{"formula": "In4Ga4SSe7", "sg": "#6", "case": "ε_[010] = +1.2%, uniaxial", "xc": "r²SCAN+D3(BJ)", "lattice parameter a [angstrom]": 6.655, "unit cell dimension b [angstrom]": 3.906, "cell parameter along the c axis [angstrom]": 16.47, "ρ [g/cc]": 5.131, "mean nearest-neighbour distance [angstrom]": 2.532, "shortest In–X distance (X in the first shell) [angstrom]": 2.606}
{"formula": "GaSn11", "sg": "Cm", "case": "-2.4% biaxial strain in the (001) plane", "xc": "PBEsol", "lattice parameter a [angstrom]": 17.75, "unit cell dimension b [angstrom]": 5.471, "cell parameter along the c axis [angstrom]": 6.385, "ρ [g/cc]": 7.461, "mean nearest-neighbour distance [angstrom]": 2.917, "shortest Ga–X distance (X in the first shell) [angstrom]": 2.777}
{"formula": "Cu6AlGe", "sg": "#25", "case": "(100) in-plane biaxial strain of -2%", "xc": "PBEsol", "lattice parameter a [angstrom]": 4.226, "unit cell dimension b [angstrom]": 5.067, "cell parameter along the c axis [angstrom]": 4.401, "ρ [g/cc]": 8.474, "mean nearest-neighbour distance [angstrom]": 2.520, "shortest Cu–X distance (X in the first shell) [angstrom]": 2.513}
{"formula": "beta-gallium selenide", "sg": "#194", "case": "(0001) in-plane biaxial strain of -2.25%", "xc": "PBE+D3(BJ)", "lattice parameter a [angstrom]": 3.692, "cell parameter along the c axis [angstrom]": 16.15, "ρ [g/cc]": 5.182, "mean nearest-neighbour distance [angstrom]": 2.453, "shortest Ga–X distance (X in the first shell) [angstrom]": 2.447, "longest center-to-vertex distance in the Ga coordination polyhedron [angstrom]": 2.459, "measured": "unstrained GaSe (hexagonal, P63/mmc): density = 5.03 g/cm³; unstrained GaSe (β, P63/mmc): a = 3.759, c = 16.04 Å"}
{"formula": "α-Bi2SeO5", "sg": "#39", "case": "(001) in-plane biaxial strain of +1.6%", "xc": "PBE+D3(BJ)", "lattice parameter a [angstrom]": 11.57, "unit cell dimension b [angstrom]": 16.68, "cell parameter along the c axis [angstrom]": 5.479, "ρ [g/cc]": 7.248, "mean nearest-neighbour distance [angstrom]": 1.955, "shortest Se–X distance (X in the first shell) [angstrom]": 1.711, "measured": "Bi2SeO5 (Aem2): a = 11.425, b = 16.244, c = 5.487 Å (293 K, diffraction, on the paper's own axes)"}
{"formula": "SnSi5", "sg": "Imm2", "case": "at 0.5 GPa", "xc": "PBEsol", "lattice parameter a [angstrom]": 3.957, "unit cell dimension b [angstrom]": 11.87, "cell parameter along the c axis [angstrom]": 5.614, "ρ [g/cc]": 3.264, "mean nearest-neighbour distance [angstrom]": 2.381, "shortest Sn–X distance (X in the first shell) [angstrom]": 2.543}
{"formula": "Zn4SSeTe2", "sg": "#6", "case": "at a pressure of 1.5 GPa", "xc": "PBE", "lattice parameter a [angstrom]": 5.789, "unit cell dimension b [angstrom]": 4.128, "cell parameter along the c axis [angstrom]": 8.277, "ρ [g/cc]": 5.270, "mean nearest-neighbour distance [angstrom]": 2.449}
{"formula": "rutile tin dioxide", "case": "at a pressure of 8 GPa", "xc": "PBE+D3(BJ)", "lattice parameter a [angstrom]": 4.719, "cell parameter along the c axis [angstrom]": 3.211, "ρ [g/cc]": 7.000, "mean nearest-neighbour distance [angstrom]": 2.040, "mean distance d_avg of the 6 nearest atoms from the Sn site [angstrom]": 2.056, "measured": "SnO2 (cassiterite, P42/mnm) at ambient pressure: density = 6.9 g/cm³ (specific gravity); SnO2 (rutile, P42/mnm) at ambient pressure: a = 4.737, c = 3.186 Å (low temperature)"}
{"formula": "SrFe2P4O14", "sg": "P-1", "case": "no spin", "xc": "PBE", "lattice parameter a [angstrom]": 4.755, "unit cell dimension b [angstrom]": 7.020, "cell parameter along the c axis [angstrom]": 7.700, "ρ [g/cc]": 3.678, "mean nearest-neighbour distance [angstrom]": 1.619, "measured": "SrFe2P4O14 (P-1): a = 4.795, b = 7.108, c = 7.83 Å (diffraction, on the paper's own axes)"}
{"formula": "Zn7S4Se3", "sg": "#160", "case": "R3m ordering, 29% unlike pairs", "xc": "PBE", "lattice parameter a [angstrom]": 3.939, "cell parameter along the c axis [angstrom]": 67.58, "ρ [g/cc]": 4.514, "mean nearest-neighbour distance [angstrom]": 2.388}
{"formula": "CaZn2Cu3", "sg": "Cmmm", "case": "+3% uniaxial strain along [100]", "xc": "r2SCAN", "lattice parameter a [angstrom]": 5.381, "unit cell dimension b [angstrom]": 8.773, "cell parameter along the c axis [angstrom]": 4.043, "ρ [g/cc]": 6.290, "mean nearest-neighbour distance [angstrom]": 2.579, "shortest Ca–X distance (X in the first shell) [angstrom]": 2.968}
{"formula": "Zn2SnGeN4", "sg": "#7", "case": "(010) in-plane biaxial strain of -1.5%", "xc": "PBE", "lattice parameter a [angstrom]": 5.318, "unit cell dimension b [angstrom]": 6.749, "cell parameter along the c axis [angstrom]": 5.613, "ρ [g/cc]": 6.233, "mean nearest-neighbour distance [angstrom]": 1.958, "shortest Zn–X distance (X in the first shell) [angstrom]": 2.022}
{"formula": "ordered Hf0.25Zr0.75O2", "sg": "#25", "case": "(100) in-plane biaxial strain of +0.8%", "xc": "PBE", "lattice parameter a [angstrom]": 3.595, "unit cell dimension b [angstrom]": 7.291, "cell parameter along the c axis [angstrom]": 5.320, "ρ [g/cc]": 6.909, "mean nearest-neighbour distance [angstrom]": 2.071, "shortest Hf–X distance (X in the first shell) [angstrom]": 2.063}
{"formula": "Sn2AsBr", "sg": "#31", "case": "(010) in-plane biaxial strain of -1%", "xc": "rev-vdW-DF2", "lattice parameter a [angstrom]": 4.139, "unit cell dimension b [angstrom]": 11.59, "cell parameter along the c axis [angstrom]": 4.821, "ρ [g/cc]": 5.634, "mean nearest-neighbour distance [angstrom]": 2.782, "shortest Br–X distance (X in the first shell) [angstrom]": 2.918}
{"formula": "ZrTi2PtSi4", "sg": "Pm", "xc": "PBEsol", "lattice parameter a [angstrom]": 4.942, "unit cell dimension b [angstrom]": 3.708, "cell parameter along the c axis [angstrom]": 6.709, "ρ [g/cc]": 6.680, "mean nearest-neighbour distance [angstrom]": 2.479, "angle β between the conventional lattice vectors a and c [degrees]": 91.09}
{"formula": "Sn2Si6C5Ge3", "sg": "#156", "xc": "rev-vdW-DF2", "lattice parameter a [angstrom]": 3.289, "cell parameter along the c axis [angstrom]": 26.34, "ρ [g/cc]": 4.602, "mean nearest-neighbour distance [angstrom]": 2.065, "shortest Si–X distance (X in the first shell) [angstrom]": 1.901, "longest center-to-vertex distance in the Si coordination polyhedron [angstrom]": 2.436}